DFT results

| Compound | Space group | System | Theory | Remark | Result | measured |
|---|---|---|---|---|---|---|
| GaAlN2 | P3m1 | -1.2% biaxial strain in the (0001) plane | HSE06@PBE | - | calculated lowest direct band-gap energy E$_{dir}$ 3.913 eV | - |
| YSc$_2$N$_3$ | P$\bar{3}$m1 | +2% uniaxial strain along [0001] | r2SCAN | - | minimum optical phonon frequency ω$_{min}$ at the Γ point (imaginary modes negative) 140.8 cm⁻¹ | - |
| Cd$_3$NiS$_4$ | Amm2 | - | PBEsol | - | magnetic moment 0.23 μ_B/atom | - |
| WCoNi2Si8 | P4mm | - | GFN1-xTB (tight binding) | doubtful: it relaxed to a cell whose proportions differ from the given one's by over 8% | mean atomic volume 15.6 Å^3/atom | - |
| Ta3VS10 | Pm | - | LDA | - | mean first-shell distance at the S site 2.341 Å | - |
| RuNbS4 | P-6m2 | - | rVV10 | - | density 4.669 g cm⁻³; avg. NN distance r$_{NN}$ 2.454 Å; length of lattice vector a 3.358 Å; length of lattice vector c 11.73 Å; mean distance between the ruthenium site and the 6 closest atoms 2.408 Å | - |
| W$_3$AlC$_2$ | P6$_3$/mmc | - | PET-MAD-S 1.6 (machine-learned potential) | - | E$_f$ 0.08 eV per atom | - |
| CdZn5Sb4 | P-42m | - | PET-OMat-S (machine-learned potential) | without LO-TO splitting | ω$_{max}$(Γ) 157 cm⁻¹ | - |
| Ni$_2$GeSi | Pmc2$_1$ | on the lattice of Pt2GeSi | WC | - | DOS within ~0.2 eV of E$_F$ 0.410 states/eV per atom | - |
| W$_4$S$_3$Se$_5$ | P3m1 | P3m1 order with 10% unlike pairs | r2SCAN | doubtful: it includes the strain energy of another functional's geometry | E$_f$ -0.69 eV per atom | - |
| Pd$_3$NiTe$_4$ | R3m | - | LDA | - | E$_f$ -0.18 eV per atom | - |
| alpha-gallium nitride | - | +1.5% shear strain between [1-100] and [0001] | PET-OMat-S (machine-learned potential) | - | strain energy 0.905 meV/atom; shear stress σ$_s$ 1.577 GPa | - |
| YBiTe$_2$ | P3m1 | +1.8% shear strain between [1-100] and [0001] | PBE+D3(BJ) | - | strain energy 0.725 meV/atom; shear stress σ$_s$ 0.394 GPa | - |
| Cd$_3$HgTe$_4$ | Cm | - | rev-vdW-DF2 | doubtful: the gap is so narrow that the bands may be crossed or inverted | calculated energy band gap 0.10 eV | Cd0.75Hg0.25Te (alloy, F-43m): optical gap 1.03 eV (film, electrodeposited, annealed at 300 C, optical absorption) |
| K$_2$ZrWO$_6$ | P4/mmm | -0.8% biaxial strain in the (100) plane | PBE | - | DOS within ~0.2 eV of E$_F$ 0.101 states/eV per atom; strain energy 1.993 meV/atom; avg. in-plane stress (+ = tension) -3.010 GPa | - |
| Nb2Ti3N5 | I4/mmm | +3% uniaxial strain along [100] | PET-OMat-S (machine-learned potential) | - | strain energy 8.651 meV/atom; stress along the uniaxial loading direction (positive for tension) 8.839 GPa | - |
| GeSi$_7$ | R3m | - | PBEsol | - | calculated lowest direct band-gap energy E$_{dir}$ 1.258 eV | - |
| 1T-iron(II) iodide | - | - | LDA (VWN) | - | magnetic moment 0.00 μ_B/atom | - |
| Au$_2$BiSn | P$\bar{6}$m2 | - | PET-OMAD-S (machine-learned potential) | without LO-TO splitting | ω$_{max}$(Γ) 153 cm⁻¹ | - |
| Li$_2$BiNbO$_6$ | Fm$\bar{3}$m | - | LDA+U | doubtful | hole conductivity effective mass (directional harmonic mean) 1.540 m_0 | - |
| AuAgMg$_2$ | P4/mmm | - | MACE-MPA-0 (machine-learned potential) | - | minimum optical phonon frequency ω$_{min}$ at the Γ point (imaginary modes negative) 49.95 cm⁻¹ | - |
| HgZnSe2 | P3m1 | +1% biaxial strain in the (0001) plane | Stillinger-Weber (force field) | - | strain energy 1.780 meV/atom; avg. in-plane stress (+ = tension) 1.114 GPa | - |
| LiBiTiSnO$_6$ | R3 | +2.25% uniaxial strain along [11-20] | HSEsol | - | calculated energy band gap 3.53 eV | - |
| Bi$_2$IBr | Cm | +4.5% shear strain between [100] and [010] | PBE+D3 | - | calculated lowest direct band-gap energy E$_{dir}$ 0.408 eV | BiBr0.5I0.5 (alloy, C2/m): band gap 0.1 eV (77 K, laser ARPES on cleaved) |